First-principles data

formula  symmetry  experimental value  theory  V/N [Å^3/atom]
Sr2Mg3Al intermetallic  No. 194  -  r2SCAN  29.0
MgTi4Co5  P4/mmm  -  r²SCAN+rVV10  13.3
Nb6RhAu intermetallic  No. 200  -  r2SCAN  17.4
lutetium telluride Lu5Te7  No. 12  -  r2SCAN  30.5
silver magnesium aluminum oxide AgMg8Al15O32  No. 166  -  r2SCAN  9.6
In10Si2O19  No. 6  -  r2SCAN  14.4
AgCu2PSe4  No. 121  -  r2SCAN  21.8
neptunium nickel silicide Np2Ni3Si  No. 194  -  r2SCAN  15.2
LiSr2O2Cl  No. 166  -  r2SCAN  21.0
LiNi4Al8 intermetallic  No. 139  -  r²SCAN+rVV10  13.7
magnesium orthotellurate (Mg3TeO6)  No. 148  -  r2SCAN  11.0
palladium zinc arsenide Pd5Zn2As  No. 55  -  r2SCAN  14.6
magnesium zinc oxide Mg2ZnO3  No. 164  -  HSEsol  9.2
Ca2AlO3Cl  No. 129  -  r²SCAN+rVV10  13.4
Cu2CdSiTe3Se  No. 8  -  r²SCAN+rVV10  26.1
ilmenite-type MgGeO3  R-3  volume 9.67 Å³/atom (diffraction)  r2SCAN  9.7